Benchmark for HfSn (P213)

Volume
- calculated, MACE-MPA-0 (machine-learned potential): 22.66 Å³/atom
- calculated, WC: 22.18 Å³/atom
- calculated, r2SCAN: 22.46 Å³/atom
- calculated, r2SCAN+rVV10: 22.19 Å³/atom
- calculated, PET-MAD-S 1.6 (machine-learned potential): 22.3 Å³/atom
- calculated, PBEsol: 21.91 Å³/atom
- experiment: 21.88 Å³/atom (diffraction)

Lattice constant a
- calculated, PBEsol: 5.592 Å
- experiment: 5.594 Å (FeSi type (B20))